{"formula": "SmHgW2O8", "sg": "P-1, No. 2", "xc": "r2SCAN+rVV10", "V/N [Å³/atom]": 15.0}
{"formula": "PbSb3OSe3SF", "sg": "C2/m, No. 12", "xc": "HSE06+D3", "V/N [Å³/atom]": 22.5}
{"formula": "Sr2CoSbO6", "sg": "P-1, No. 2", "xc": "r2SCAN+U", "V/N [Å³/atom]": 12.4}
{"formula": "Rb3CuO2", "sg": "P4_12_12, No. 92", "xc": "r2SCAN+U", "V/N [Å³/atom]": 23.4, "measured": "Rb3CuO2 (P21/c): volume = 23.79 Å³/atom (diffraction)"}